formula; symmetry; case; measured; theory; volume [Å³/atom]
L12 PdCu₃; Pm3̄m; uniaxially strained by +0.75% along [110]; unstrained PdCu3 (Pm-3m): volume 12.56 Å³/atom (diffraction); DFT (PBEsol); 12.2
oxygen; P4₂/mnm; under an applied pressure of 4 GPa; -; rev-vdW-DF2; 13.1
Ba₄AlInSn₂Sb₂; Pm; -; -; DFT (PBEsol); 35.8
MgCd₃Se₃Te; Pmm2; -; -; DFT (PBEsol); 23.2
RuN₃O₃Br; P6₃mc; -; -; HSE06+D3; 19.2
Ge₂Si₃; Imma; (010) biaxial strain, ε = +2%; -; DFT (PBEsol); 21.7
ScAlPAs; I4₁md; -; -; DFT (r2SCAN); 18.7
silver metaphosphate; R3̄; -; AgPO3 (P21/c): volume 13.11 Å³/atom (diffraction); DFT-LDA; 10.2
Ru₃Ge₄; R3̄m; -; -; DFT (r2SCAN); 16.1
zinc polonide; F4̄3m; -; volume 31.39 Å³/atom (diffraction); PBEsol+SOC; 31.6
InPd₄BiSb₂; Cc; -; -; DFT (r2SCAN); 20.9
Ni6Ag2SnPb11; Pm; -; -; HSE12; 22.1
CoMn; P3m1; (101̄0) biaxial strain, ε = +2.4%; -; CHGNet 0.3.0 (machine-learned potential); 10.9
zircon scandium vanadate; -; -; volume 11.79 Å³/atom (296 K, diffraction); hybrid DFT (HSE06); 11.7
V₆AgSe₈; R3̄; -; -; DFT-LDA; 17.9
PuRh₃; Pm3̄m; (110) biaxial strain, ε = +3%; unstrained PuRh3 (Pm-3m): volume 16.11 Å³/atom (diffraction); DFT (PBEsol); 15.7
FeCoMn; Pnma; uniaxially strained by -1% along [010]; -; DFT (PBEsol); 9.9
Zn₄ScAlO₇; P6₃/mmc; -; -; DFT (PBEsol); 11.3
VZn7; Fm-3m; -; -; DFT (PBEsol); 13.8
Pt₂FeSi; Fmmm; -; -; DFT (PBEsol); 13.4
Y₄IrSe₃; Cmmm; -; -; DFT (PBEsol); 23.5
Pb₄Sn₂S₃Se₃; Cm; (100) biaxial strain, ε = -0.5%; -; DFT (PBEsol); 26.3
Ga₂AlB₂P₅; R3m; ordering with R3m symmetry, 14% of pairs unlike; -; DFT (r2SCAN); 16.8
orthorhombic antiperovskite Ca₃SiO; Pnma; (010) biaxial strain, ε = +1%; unstrained Ca3SiO (Pnma): volume 20.98 Å³/atom (diffraction); hybrid DFT (HSE06); 21.2